Crystal, Space group, System, Functional, Remark, Result, experiment
Cd6S3Se2Te, Cm, -, Stillinger-Weber (force field), -, lowest optical phonon at the zone centre (negative if imaginary) 65.06 cm⁻¹, -
Pt4SSe5Te2, P3m1, -, PBE+D3(BJ), -, formation energy -0.37 eV/atom, -
cubic CdF2, -, -, rSCAN, -, hole mass (harmonic mean over directions) 2.714 m_e, -
AlInAs2, P3m1, -, LDA (VWN), -, computed smallest direct gap 0.158 eV, -
PdFe, R-3m, on the lattice of NiFe, DFT (PBEsol), -, net magnetic moment 1.48 μB/atom, "unstrained Fe0.5Pd0.5 (alloy, Fm-3m): saturation moment per atom 1.586 μB"
NbTiO4, Cmmm, -, DFT (PBE), -, density 4.994 g/cm³; mean distance to the nearest neighbour 2.005 Å; lattice constant a 6.683 Å; lattice constant b 6.822 Å; lattice constant c 2.987 Å; mean distance from the Nb site to its 6 nearest neighbours 2.038 Å, -
Hf2SSe2Te, P3m1, "ordering with P3m1 symmetry, 30% of pairs unlike", PBE+D3(BJ), -, formation energy -1.29 eV/atom, -
Hf2Se3S, -, 2D sheet, DFT (PBEsol), -, electron affinity 5.12 eV, -
Cd2SnSiN4, Pc, +3% shear strain between [010] and [001], HSE06@PBE, -, computed smallest direct gap 1.587 eV, -
CoNiCu, Imm2, -, DFT (PBE), doubtful: it includes the strain energy of another functional's geometry, formation energy 0.11 eV/atom, -
Ga3InN4, P3m1, "-2.4% [0001] uniaxial strain, lateral dimensions fixed", MACE-MPA-0 (machine-learned potential), -, "energy relative to the unstrained cell 7.230 meV/atom; uniaxial stress, positive in tension -7.653 GPa", -
GeSi2C2, R3m, -, GFN1-xTB (tight binding), doubtful: it relaxed to a cell whose proportions differ from the given one's by over 8%, density of states within about 0.2 eV of the Fermi level 0.253 states/eV per atom, -